Computed values

Within r2SCAN, Ag₃KO₄ (No. 223) is found to have a volume of 13 Å³/atom. Hf₂GaAsS₂ (No. 115) was studied in r2SCAN, where its volume equals 17 Å³/atom. WCo₂MgSr₆O₁₄ (No. 85) was studied in r²SCAN+U, where its volume equals 13 Å³/atom. Within r2SCAN, TaMo7Ge4Si12 (P4/mmm) is found to have a volume of 14 Å³/atom. Ti₁₄Zr₂ScAuCd₁₄O₄₈ (No. 146) was studied in r2SCAN, where its volume equals 12 Å³/atom. Within r²SCAN+rVV10, Be₂CdMgS₄ (No. 7) is found to have a volume of 18 Å³/atom. Within PBEsol, PdHfMg (No. 129) is found to have a volume of 18 Å³/atom. W₈SnMg₂₃O₄₈ (No. 1) was studied in r²SCANh, where its volume equals 10 Å³/atom. Within r²SCAN+rVV10, CuPo (No. 186) is found to have a volume of 27 Å³/atom. Cs₂SiSb₂ (No. 15) was studied in r²SCAN+rVV10, where its volume equals 41 Å³/atom. Heusler Co2ZrSn (Fm-3m) was studied in r2SCAN, where its volume equals 15 Å³/atom. In the lab, it shows a volume of 15.13 Å³/atom (diffraction). GeW₂AsSe₄ (No. 174) was studied in r2SCAN, where its volume equals 23 Å³/atom. Within r2SCAN, Ti3Au4Sn4 (I-42m) is found to have a volume of 23 Å³/atom. Within r2SCAN, YSe2 (Immm) is found to have a volume of 26 Å³/atom. Bi₇BePd₁₆ (No. 2) was studied in PBEsol, where its volume equals 18 Å³/atom. Within r2SCAN, Hf2O(AsO4)2 (Cmce) is found to have a volume of 14 Å³/atom. CsPd6Ir3Te18 (P-31m) was studied in r²SCAN+rVV10, where its volume equals 26 Å³/atom. Within r2SCAN, Al₂Mg₂LiPTe₄ (No. 20) is found to have a volume of 29 Å³/atom. CsRbSH₂Se (No. 75) was studied in r²SCAN+rVV10, where its volume equals 25 Å³/atom. Au₂NiF₁₂ (No. 148) was studied in r²SCAN+rVV10, where its volume equals 12 Å³/atom. Within r2SCAN, VTlNa₂O₄ (No. 121) is found to have a volume of 15 Å³/atom. Within r2SCAN, AlCa₇ (No. 225) is found to have a volume of 38 Å³/atom. Within r²SCAN+rVV10, Mg₄Ca₂AsP₃ (No. 164) is found to have a volume of 22 Å³/atom. Cr₆Ti₅HfC₉ (No. 8) was studied in r2SCAN, where its volume equals 11 Å³/atom.